First-principles data

WO2 (#194) / r2SCAN+rVV10 / bulk modulus K: 120 GPa
skutterudite Sn3Co2Se3 / DFT (r2SCAN) / bulk modulus K: 90 GPa
Al2Mo2GeSi (#99) / DFT (r2SCAN) / bulk modulus K: 175 GPa
AlMgNaAs2 (#10) / DFT (r2SCAN) / bulk modulus K: 41 GPa
Rb2WO6Te (#215) / DFT (r2SCAN) / bulk modulus K: 37 GPa
CoVGe (#216) / DFT (r2SCAN) / bulk modulus K: 194 GPa
Tl3AsSe3 (#160) / r2SCAN+rVV10 / bulk modulus K: 25 GPa
NaN3 (Pnnm) / DFT (r2SCAN) / bulk modulus K: 28 GPa; vs experiment: NaN3 (C2/m): bulk modulus = 17.56 GPa (equation of state)
Co20CrTa2B6 (#225) / DFT (r2SCAN) / bulk modulus K: 236 GPa
Ni6Si2B (#189) / DFT (r2SCAN) / bulk modulus K: 235 GPa
Ga2Cu2Te3Se (#5) / r2SCAN+rVV10 / bulk modulus K: 61 GPa
MoC (I41md) / DFT (r2SCAN) / bulk modulus K: 368 GPa
ZnBe4Te5 (I-4m2) / DFT (r2SCAN) / bulk modulus K: 57 GPa
Mo2TaS6 (#63) / DFT (r2SCAN) / bulk modulus K: 43 GPa
ZnLi2Cl4 (#227) / DFT (r2SCAN) / bulk modulus K: 36 GPa
RhCaH3 (#221) / DFT (PBEsol) / bulk modulus K: 115 GPa